Computed values

crystal  symmetry  experiment  theory  shear modulus [GPa]  Young's modulus [GPa]  Poisson ratio  density [g/cm³]  hydrostatic bulk modulus [GPa]  universal anisotropy index
tetragonal Sr2CaAg2  P4/mbm  -  r2SCAN meta-GGA  12.6  33.0  0.31  4.36  28.3  0.68
monoclinic RbBe2P3O10  C2/c  -  r2SCAN meta-GGA  27.9  68.9  0.24  2.80  41.5  0.69
hexagonal Sc4SbN3  P6_3/mmc  -  r2SCAN meta-GGA  96.6  239  0.24  5.09  153  0.01
HfCr6P4  P-6m2  -  r2SCAN meta-GGA  107  254  0.19  6.98  135  0.13
monoclinic Ca2MnN2  C2/m  -  r2SCAN meta-GGA  49.8  125  0.25  3.48  84.0  0.30
β-Gd2Mo3O12  P-42_1m  Gd2Mo3O12 (phase not stated): density = 4.58 g/cm³ (single crystal)  r2SCAN meta-GGA  30.7  79.0  0.29  4.47  62.2  0.07
Rb2Nb2P2S11  P21/m  -  r²SCAN+rVV10  7.1  18.9  0.34  2.98  17.6  4.7
monoclinic BiNbSe  C2/m  -  r2SCAN meta-GGA  34.7  88.0  0.27  8.76  61.9  0.27
FeB  Cmcm  FeB (Pnma): Young's modulus = 350 GPa, Poisson's ratio = 0.15, density = 6.75 g/cm³, bulk modulus = 248 GPa (powder, X-ray diffraction in a diamond anvil cell to 24 GPa)  r2SCAN meta-GGA  179  436  0.22  6.87  255  0.11
rhombohedral Zr5CN4  R-3m  -  r2SCAN meta-GGA  163  404  0.24  7.09  255  0.19
tetragonal Ta9O21(AsO4)  I-4  -  r2SCAN meta-GGA  85.8  224  0.30  7.41  189  1.4
monoclinic MnVF4  P2_1/c  -  r²SCAN+U  30.3  82.5  0.36  3.92  97.8  3.5